With LDA, we obtain for MoC (P3m1) a lattice constant a of 3.505 Å, a lattice constant c of 21.51 Å, a density of 7.832 g/cm³, a mean distance to the nearest neighbour of 2.027 Å, a shortest distance from C to its first shell of neighbours of 2.024 Å and a longest distance from C to its first shell of neighbours of 2.190 Å. In the lab, MoC (hexagonal) shows a density of 9150 kg/m³.
Calculations on InGa5P6 (Cm) (biaxially strained by -1.5% in the (001) plane) with PBE yield a lattice constant a of 20.21 Å, a lattice constant b of 3.887 Å, a lattice constant c of 6.891 Å, a density of 4.205 g/cm³, a mean distance to the nearest neighbour of 2.378 Å and a shortest distance from P to its first shell of neighbours of 2.339 Å.
Calculations on AgAuO (Cmme) (+1.6% uniaxial strain along [100]) with PBEsol yield a lattice constant a of 6.459 Å, a lattice constant b of 7.577 Å, a lattice constant c of 4.203 Å, a density of 10.36 g/cm³, a mean distance to the nearest neighbour of 2.034 Å and a shortest distance from Au to its first shell of neighbours of 1.996 Å.
With rev-vdW-DF2, we obtain for BePbF4 (Pnma) (under 2 GPa pressure) a lattice constant a of 8.547 Å, a lattice constant b of 5.399 Å, a lattice constant c of 6.947 Å, a density of 6.055 g/cm³, a mean distance to the nearest neighbour of 1.688 Å and a shortest distance from Pb to its first shell of neighbours of 2.351 Å. In experiments on BePbF4 (Pnma), a = 8.435, b = 5.341, c = 6.875 Å (diffraction, on the paper's own axes).
Calculations on Mg7SeTe6 (R-3m) (biaxially strained by +2.4% in the (0001) plane) with PBE yield a lattice constant a of 4.279 Å, a lattice constant c of 70.56 Å, a density of 4.517 g/cm³, a mean distance to the nearest neighbour of 2.980 Å, a shortest distance from Se to its first shell of neighbours of 2.892 Å and a longest distance from Se to its first shell of neighbours of 2.892 Å.
Calculations on WSSe (P-3m1) (under uniaxial strain of +2.4% in the [1-100] direction) with PBE+D3(BJ) yield a lattice constant a of 3.269 Å, a lattice constant c of 12.41 Å, a density of 8.648 g/cm³, a mean distance to the nearest neighbour of 2.452 Å, a shortest distance from S to its first shell of neighbours of 2.414 Å and a longest distance from S to its first shell of neighbours of 2.432 Å.
With PBE, we obtain for Ga2CO (P3m1) (at 7.5 GPa) a lattice constant a of 3.289 Å, a lattice constant c of 5.195 Å, a density of 5.714 g/cm³, a mean distance to the nearest neighbour of 1.961 Å, a shortest distance from Ga to its first shell of neighbours of 1.930 Å and a longest distance from Ga to its first shell of neighbours of 2.096 Å.
With PBE, we obtain for SrTiO3 (Imma) a lattice constant a of 5.570 Å, a lattice constant b of 7.869 Å, a lattice constant c of 5.580 Å, a density of 4.984 g/cm³, a mean distance to the nearest neighbour of 2.106 Å and a shortest distance from Ti to its first shell of neighbours of 1.974 Å. Measurements on SrTiO3 (cubic perovskite, Pm-3m) find a density of 5.14 g/cm³.
Calculations on Cs2LiLuCl6 (Fm-3m) (under 1.5 GPa pressure) with PBE yield a lattice constant a of 10.33 Å, a density of 3.983 g/cm³, a mean distance to the nearest neighbour of 2.795 Å and a mean distance from the Lu site to its 6 nearest neighbours of 2.582 Å. As measured, Cs2LiLuCl6 (elpasolite, Fm-3m) at ambient pressure has a = 10.409 Å.
Calculations on FeMnSSe (R3m) (-1.2% biaxial strain in the (10-10) plane) with PBEsol yield a lattice constant a of 3.504 Å, a lattice constant c of 16.22 Å, a density of 6.486 g/cm³, a mean distance to the nearest neighbour of 2.327 Å, a shortest distance from Mn to its first shell of neighbours of 2.381 Å and a longest distance from Mn to its first shell of neighbours of 2.595 Å.
With PBEsol, we obtain for Hf4CN2 (Cmme) (biaxially strained by -0.8% in the (001) plane) a lattice constant a of 6.338 Å, a lattice constant b of 9.021 Å, a lattice constant c of 6.430 Å, a density of 13.62 g/cm³, a mean distance to the nearest neighbour of 2.212 Å and a shortest distance from C to its first shell of neighbours of 2.254 Å.
Calculations on InGaZnO4 (R3m) with LDA yield a lattice constant a of 3.278 Å, a lattice constant c of 25.48 Å, a density of 6.593 g/cm³, a mean distance to the nearest neighbour of 1.960 Å, a shortest distance from In to its first shell of neighbours of 2.165 Å and a longest distance from In to its first shell of neighbours of 2.172 Å. As measured, InGaZnO4 (amorphous) has a density of 5.9 g/cm³ (film, X-ray reflectivity).